Relaxed structures from a DFT study of Ni on Al's site in AlN (P63mc)

They can include metastable forms, forms that only their symmetry keeps from distorting, and reference structures, such as a clean host or a free molecule. Many lattices were held, and may come from another functional.

A supercell with the defect (35 Al, 36 N and 1 Ni atoms, charge -2, net moment 1 μB), relaxed in r2SCAN:
72
Lattice="9.3154 0 0 4.6577 8.0673 0 0 0 9.952" pbc="T T T"
Al 3.05 1.793 0.012
Al 10.84 4.434 0.012
Al 4.652 4.479 0.003
Al 7.766 4.47 0.003
Al 6.201 7.18 0.003
Ni 9.536 1.92 0.11
N 3.114 1.79 1.925
N 6.206 1.792 1.912
N 4.654 4.479 1.908
N 7.758 4.483 1.914
N 10.87 4.489 1.925
N 6.209 7.165 1.914
N 9.314 7.169 1.905
N 12.418 7.167 1.911
N 9.313 1.791 2.119
Al 1.544 0.905 2.491
Al 4.663 0.897 2.485
Al 7.773 0.902 2.483
Al 3.099 3.582 2.491
Al 6.215 3.58 2.486
Al 9.319 3.574 2.491
Al 4.656 6.281 2.486
Al 7.764 6.275 2.485
Al 10.871 6.278 2.485
N 1.579 0.884 4.41
N 4.664 0.894 4.39
N 7.745 0.887 4.404
N 3.109 3.589 4.391
N 6.21 3.588 4.386
N 9.317 3.616 4.409
N 4.659 6.274 4.386
N 7.771 6.28 4.387
N 10.868 6.282 4.39
Al 9.316 1.793 4.938
Al 3.111 1.789 4.984
Al 6.21 1.79 4.987
Al 4.658 4.482 4.982
Al 7.761 4.487 4.98
Al 10.867 4.489 4.984
Al 6.214 7.167 4.98
Al 9.317 7.172 4.993
Al 12.418 7.173 4.987
N 9.314 1.791 6.847
N 3.111 1.795 6.868
N 6.199 1.798 6.871
N 4.654 4.479 6.875
N 7.742 4.486 6.861
N 10.874 4.484 6.868
N 6.204 7.15 6.861
N 9.312 7.168 6.895
N 12.42 7.157 6.871
Al 1.547 0.889 7.474
Al 4.657 0.905 7.505
Al 7.77 0.9 7.505
Al 3.101 3.583 7.474
Al 6.21 3.583 7.477
Al 9.306 3.584 7.474
Al 4.656 6.276 7.477
Al 7.754 6.27 7.496
Al 10.875 6.27 7.505
N 1.683 0.793 9.298
N 7.662 0.839 9.323
N 9.29 3.751 9.298
N 4.65 0.915 9.393
N 3.118 3.594 9.361
N 6.2 3.591 9.371
N 4.656 6.264 9.371
N 7.752 6.269 9.384
N 10.88 6.26 9.393
Al 6.242 1.778 9.949
Al 9.315 7.171 9.946
Al 12.423 7.205 9.949

A supercell with the defect (95 Al, 96 N and 1 Ni atoms, charge -2, net moment 1 μB), relaxed in r2SCAN:
192
Lattice="12.4205 0 0 6.2102 10.7565 0 0 0 14.928" pbc="T T T"
Al 3.049 1.798 0.019
Al 6.205 1.794 0.014
Al 9.349 1.783 0.002
Al 13.949 4.43 0.02
Al 4.652 4.479 0.009
Al 7.763 4.477 0.01
Al 10.866 4.475 0.009
Al 6.206 7.173 0.01
Al 9.312 7.169 0.014
Al 12.422 7.156 0.004
Al 15.524 7.166 0.014
Al 7.756 9.862 0.009
Al 10.855 9.869 0.004
Al 13.983 9.866 0.004
Al 17.086 9.894 0.002
Ni 12.651 1.926 0.11
N 3.121 1.792 1.93
N 6.212 1.795 1.917
N 9.307 1.795 1.915
N 4.658 4.482 1.914
N 7.761 4.482 1.914
N 10.862 4.49 1.918
N 13.981 4.495 1.93
N 6.21 7.169 1.914
N 9.312 7.169 1.918
N 12.42 7.172 1.912
N 15.529 7.171 1.918
N 7.767 9.851 1.918
N 10.868 9.859 1.912
N 13.973 9.86 1.911
N 17.076 9.852 1.915
N 12.421 1.793 2.125
Al 1.546 0.904 2.489
Al 4.659 0.897 2.494
Al 7.768 0.9 2.489
Al 10.877 0.902 2.479
Al 3.098 3.581 2.497
Al 6.21 3.585 2.495
Al 9.324 3.58 2.492
Al 12.424 3.576 2.489
Al 4.657 6.274 2.495
Al 7.762 6.274 2.496
Al 10.868 6.272 2.493
Al 13.975 6.276 2.494
Al 6.21 8.973 2.492
Al 9.313 8.965 2.493
Al 12.421 8.964 2.488
Al 15.531 8.967 2.489
N 1.58 0.881 4.417
N 4.667 0.894 4.4
N 7.759 0.896 4.396
N 10.846 0.884 4.41
N 3.109 3.588 4.404
N 6.211 3.587 4.398
N 9.314 3.588 4.399
N 12.421 3.617 4.417
N 4.659 6.275 4.398
N 7.763 6.275 4.398
N 10.867 6.282 4.398
N 13.976 6.284 4.4
N 6.211 8.962 4.399
N 9.321 8.96 4.398
N 12.422 8.965 4.393
N 15.523 8.961 4.396
Al 12.422 1.794 4.915
Al 3.11 1.789 4.981
Al 6.212 1.792 4.981
Al 9.315 1.79 4.979
Al 4.658 4.482 4.982
Al 7.764 4.481 4.981
Al 10.869 4.486 4.981
Al 13.973 4.488 4.981
Al 6.21 7.172 4.981
Al 9.316 7.171 4.981
Al 12.421 7.173 4.98
Al 15.526 7.173 4.981
Al 7.767 9.859 4.981
Al 10.87 9.86 4.98
Al 13.974 9.861 4.978
Al 17.075 9.861 4.979
N 12.42 1.792 6.849
N 3.112 1.794 6.882
N 6.211 1.793 6.882
N 9.309 1.794 6.88
N 4.661 4.483 6.882
N 7.759 4.483 6.88
N 10.862 4.486 6.882
N 13.978 4.487 6.882
N 6.21 7.167 6.88
N 9.314 7.17 6.881
N 12.42 7.173 6.881
N 15.526 7.171 6.882
N 7.764 9.852 6.882
N 10.87 9.858 6.881
N 13.971 9.859 6.881
N 17.076 9.854 6.88
Al 1.548 0.899 7.449
Al 12.421 3.58 7.449
Al 4.659 0.896 7.471
Al 7.763 0.896 7.472
Al 10.873 0.9 7.45
Al 3.106 3.586 7.467
Al 6.211 3.585 7.472
Al 9.313 3.585 7.466
Al 4.657 6.275 7.472
Al 7.763 6.274 7.471
Al 10.868 6.276 7.471
Al 13.973 6.276 7.471
Al 6.209 8.962 7.466
Al 9.317 8.963 7.471
Al 12.421 8.964 7.476
Al 15.526 8.964 7.472
N 1.552 0.896 9.348
N 10.868 0.897 9.348
N 12.42 3.585 9.348
N 4.661 0.894 9.366
N 7.761 0.894 9.367
N 3.108 3.587 9.358
N 6.21 3.584 9.369
N 9.311 3.587 9.357
N 4.657 6.275 9.368
N 7.763 6.275 9.368
N 10.869 6.28 9.364
N 13.972 6.279 9.366
N 6.209 8.959 9.357
N 9.32 8.962 9.364
N 12.421 8.964 9.375
N 15.523 8.963 9.367
Al 10.866 4.48 9.95
Al 7.76 9.86 9.95
Al 3.102 1.792 9.954
Al 6.21 1.79 9.969
Al 9.319 1.792 9.957
Al 12.419 1.792 9.959
Al 4.655 4.48 9.963
Al 7.764 4.48 9.964
Al 13.971 4.479 9.954
Al 6.209 7.173 9.964
Al 9.316 7.171 9.966
Al 12.421 7.169 9.971
Al 15.523 7.172 9.969
Al 10.866 9.861 9.971
Al 13.975 9.861 9.971
Al 17.08 9.864 9.957
N 3.107 1.796 11.835
N 9.311 1.799 11.838
N 12.421 1.793 11.84
N 10.853 4.486 11.829
N 13.977 4.482 11.835
N 7.759 9.845 11.829
N 17.081 9.853 11.838
N 6.208 1.791 11.861
N 4.658 4.482 11.854
N 7.758 4.482 11.857
N 6.208 7.167 11.857
N 9.313 7.169 11.857
N 12.42 7.168 11.866
N 15.523 7.17 11.861
N 10.865 9.861 11.866
N 13.974 9.86 11.866
Al 3.098 3.581 12.449
Al 1.549 0.887 12.461
Al 4.645 0.904 12.471
Al 7.773 0.903 12.466
Al 10.874 0.9 12.491
Al 6.208 3.584 12.455
Al 9.32 3.582 12.451
Al 12.411 3.587 12.461
Al 4.655 6.273 12.455
Al 7.762 6.274 12.455
Al 10.865 6.265 12.462
Al 13.973 6.26 12.471
Al 6.209 8.969 12.451
Al 9.305 8.966 12.462
Al 12.42 8.963 12.463
Al 15.536 8.969 12.466
N 1.691 0.782 14.282
N 10.759 0.833 14.306
N 3.122 3.595 14.337
N 9.3 3.591 14.346
N 12.391 3.763 14.282
N 6.208 8.948 14.346
N 4.664 0.91 14.362
N 7.745 0.906 14.358
N 6.209 3.59 14.352
N 4.661 6.271 14.352
N 7.757 6.271 14.353
N 10.848 6.291 14.355
N 13.988 6.273 14.362
N 9.32 8.938 14.355
N 15.524 8.943 14.358
N 12.42 8.964 14.357

A supercell with the defect (35 Al, 36 N and 1 Ni atoms, charge -2, net moment 1 μB), relaxed in HSE06 with r2SCAN's correction to the forces for the k-mesh:
72
Lattice="9.3133 0 0 4.6567 8.0656 0 0 0 9.9491" pbc="T T T"
Al 3.076 1.786 0.001
Al 6.241 1.786 0.001
Al 4.658 4.482 0.003
Al 7.785 4.46 0.001
Al 10.845 4.459 0.001
Al 6.202 7.201 0.001
Al 12.429 7.202 0.001
Ni 9.328 1.793 0.097
N 3.108 1.791 1.915
N 6.204 1.792 1.914
N 4.656 4.48 1.907
N 7.758 4.483 1.915
N 10.867 4.483 1.915
N 6.21 7.164 1.915
N 9.313 7.168 1.904
N 12.415 7.165 1.914
N 9.313 1.791 2.146
Al 1.544 0.903 2.493
Al 4.659 0.898 2.482
Al 7.773 0.903 2.493
Al 3.1 3.582 2.486
Al 6.217 3.582 2.486
Al 9.315 3.574 2.493
Al 4.658 6.281 2.486
Al 7.762 6.274 2.483
Al 10.868 6.274 2.482
N 1.583 0.884 4.412
N 4.661 0.895 4.386
N 7.74 0.885 4.411
N 3.111 3.59 4.386
N 6.211 3.59 4.386
N 9.318 3.618 4.412
N 4.661 6.274 4.386
N 7.77 6.279 4.387
N 10.866 6.279 4.386
Al 9.315 1.794 4.933
Al 3.111 1.791 4.983
Al 6.207 1.791 4.983
Al 4.659 4.482 4.981
Al 7.763 4.487 4.983
Al 10.868 4.487 4.983
Al 6.215 7.168 4.983
Al 9.316 7.171 4.99
Al 12.416 7.168 4.983
N 9.313 1.791 6.846
N 3.116 1.8 6.864
N 6.196 1.801 6.865
N 4.656 4.48 6.875
N 7.746 4.486 6.865
N 10.879 4.486 6.865
N 6.207 7.153 6.865
N 9.313 7.168 6.892
N 12.419 7.154 6.865
Al 1.553 0.897 7.48
Al 4.659 0.906 7.499
Al 7.764 0.898 7.482
Al 3.103 3.584 7.474
Al 6.213 3.584 7.475
Al 9.315 3.584 7.481
Al 4.658 6.277 7.475
Al 7.756 6.27 7.499
Al 10.875 6.27 7.499
N 1.692 0.82 9.299
N 7.631 0.823 9.302
N 9.316 3.744 9.301
N 4.661 0.915 9.387
N 3.117 3.593 9.367
N 6.205 3.593 9.367
N 4.661 6.267 9.367
N 7.753 6.269 9.386
N 10.883 6.269 9.387
Al 9.315 7.171 9.942

A supercell with the defect (35 Al, 36 N and 1 Ni atoms, charge -2, net moment 1 μB), relaxed in PBEsol with r2SCAN's correction to the forces for the k-mesh:
72
Lattice="9.3391 0 0 4.6695 8.0879 0 0 0 9.9644" pbc="T T T"
Al 3.057 1.798 0.014
Al 10.868 4.444 0.014
Al 4.663 4.49 0.003
Al 7.784 4.479 0.005
Al 6.214 7.199 0.005
Ni 9.556 1.924 0.107
N 3.124 1.795 1.929
N 6.222 1.797 1.914
N 4.666 4.49 1.912
N 7.776 4.496 1.918
N 10.9 4.502 1.929
N 6.226 7.182 1.918
N 9.338 7.187 1.909
N 12.45 7.184 1.913
N 9.341 1.797 2.097
Al 1.55 0.907 2.484
Al 4.676 0.899 2.488
Al 7.795 0.906 2.476
Al 3.107 3.591 2.495
Al 6.231 3.59 2.489
Al 9.343 3.584 2.484
Al 4.668 6.297 2.489
Al 7.784 6.292 2.488
Al 10.899 6.296 2.488
N 1.583 0.887 4.41
N 4.677 0.897 4.397
N 7.768 0.891 4.402
N 3.117 3.598 4.4
N 6.226 3.598 4.393
N 9.342 3.624 4.41
N 4.672 6.29 4.393
N 7.791 6.297 4.394
N 10.897 6.299 4.397
Al 9.341 1.799 4.94
Al 3.118 1.793 4.99
Al 6.228 1.795 4.99
Al 4.67 4.494 4.988
Al 7.782 4.498 4.985
Al 10.894 4.5 4.989
Al 6.23 7.187 4.985
Al 9.342 7.191 5.001
Al 12.451 7.193 4.99
N 3.116 1.797 6.88
N 6.215 1.801 6.88
N 9.336 1.795 6.851
N 4.664 4.489 6.886
N 7.763 4.496 6.873
N 10.898 4.494 6.88
N 6.219 7.17 6.873
N 9.336 7.186 6.906
N 12.451 7.176 6.879
Al 1.546 0.892 7.487
Al 4.669 0.907 7.515
Al 7.791 0.903 7.514
Al 3.107 3.591 7.484
Al 6.225 3.592 7.486
Al 9.328 3.588 7.487
Al 4.667 6.291 7.486
Al 7.774 6.285 7.506
Al 10.902 6.286 7.514
N 1.671 0.804 9.323
N 7.694 0.848 9.339
N 9.312 3.742 9.323
N 4.662 0.919 9.407
N 3.125 3.602 9.376
N 6.214 3.6 9.384
N 4.668 6.279 9.384
N 7.771 6.285 9.398
N 10.908 6.274 9.407
Al 6.26 1.785 9.96
Al 9.339 7.189 9.958
Al 12.458 7.225 9.96
